Calculations on a (11$\bar{2}$0)-oriented Ge$_2$Si surface in #156 (H-terminated 5.9 Å slab) with HSE06@PBE yield a calculated VBM–CBM gap of 2.14 eV.
Calculations on lithium metagermanate (Li$_2$GeO$_3$) in #36 with HSE06@PBE yield a calculated VBM–CBM gap of 5.66 eV. Measurements on Li2GeO3 (Cmc21) find an optical gap of 6.0 eV.
With HSE06@PBE, we obtain for a (100)-oriented Al$_2$SeS surface in #31 (film 3.7 angstroms in thickness) a calculated VBM–CBM gap of 3.04 eV.
With HSEsol, we obtain for ScGaAl$_2$N$_4$ (scandium gallium aluminum nitride) in #6 a calculated VBM–CBM gap of 4.48 eV.
With DFT-HSE06, we obtain for B$_2$Te$_5$ in #87 a calculated VBM–CBM gap of 1.31 eV.
With DFT-PBEsol, we obtain for CsCl-type ScAl a calculated VBM–CBM gap of 0.00 eV.
With HSE06@PBE, we obtain for a nanosheet of Bi$_2$Sb$_2$Se$_3$Te$_3$ in #8 (2-layer slab) a calculated VBM–CBM gap of 0.58 eV.
With RPBE, we obtain for Ti$_2$CN in #164 a calculated VBM–CBM gap of 0.00 eV.
With DFT (LDA), we obtain for a (100)-oriented GeSiN$_2$O surface in #4 (film 19.2 angstroms in thickness) a calculated VBM–CBM gap of 2.91 eV.
Calculations on Ga2AlAsNP in C2221 with PBE0@PBE yield a calculated VBM–CBM gap of 2.07 eV.
Calculations on Na$_3$CuI$_4$ (sodium copper iodide) in #215 with PBE+D3 yield a calculated VBM–CBM gap of 1.86 eV.
With DFT-PBEsol, we obtain for sodium metathioborate (NaBS$_2$) in #14 a calculated VBM–CBM gap of 2.01 eV.
With GW (G₀W₀@PBE), we obtain for B3 beryllium selenide a calculated VBM–CBM gap of 3.63 eV. Measurements on it find a band gap of 4.3 eV (adamantine, 300 K).
Calculations on 3R-molybdenum(IV) selenide with r²SCAN+rVV10 yield a calculated VBM–CBM gap of 0.82 eV. As measured, MoSe2 (R3m) has an optical gap of 1.54 eV (nanostructure, 1 layer, photoluminescence).
Calculations on WCo$_2$ intermetallic in #227 with DFT-PBEsol yield a calculated VBM–CBM gap of 0.00 eV.
With DFT-PBE, we obtain for a (110)-oriented surface of Sc$_4$InN$_5$ (scandium indium nitride) in #139 (film 6.8 angstroms in thickness) a calculated VBM–CBM gap of 1.01 eV.
With PW91, we obtain for a (111)-oriented L12 lanthanum tristannide surface in #221 (film 8.2 angstroms in thickness) a calculated VBM–CBM gap of 0.00 eV. As measured, bulk LaSn3 (Pm-3m) has a band gap of 0 eV (a metal, no gap).
Calculations on hafnium(IV) oxide (HfO$_2$) in #18 with DFT (LDA) yield a calculated VBM–CBM gap of 3.59 eV. Experiment gives HfO2 (amorphous) a band gap of 5.7 eV (electron energy loss spectroscopy).
Calculations on a sheet of 2H-WS2 in P63/mmc (3 layers) with rev-vdW-DF2 yield a calculated VBM–CBM gap of 1.21 eV. Measurements on WS2 (monolayer, P63/mmc) find a band gap of 2.41 eV (monolayer, 20 K, reflectance contrast spectroscopy).
Calculations on a nanosheet of hexagonal gallium monosulfide (2-layer slab) with r²SCAN+D3(BJ) yield a calculated VBM–CBM gap of 2.39 eV. Measurements on GaS (hexagonal layered, P63/mmc) find an optical gap of 3.02 eV (few layers, film, 2 layers, UV-visible absorption spectroscopy).
Calculations on Zr2SnGeO8 in I-42m with HSE06@PBE yield a calculated VBM–CBM gap of 3.87 eV.
With HSE03, we obtain for CdZnO2 in Pmn21 a calculated VBM–CBM gap of 1.41 eV.
Calculations on a (001)-oriented surface of thenardite (disodium sulfate) in #70 (film 6.2 angstroms in thickness) with HSE06@PBE yield a calculated VBM–CBM gap of 6.33 eV.
With DFT (LDA), we obtain for a (100)-oriented β-gallium sesquioxide surface (film 17.9 angstroms in thickness) a calculated VBM–CBM gap of 2.16 eV. In the lab, bulk Ga2O3 (β, C2/m) shows an optical gap of 4.7 eV (single crystal, (100) face, UV transmission).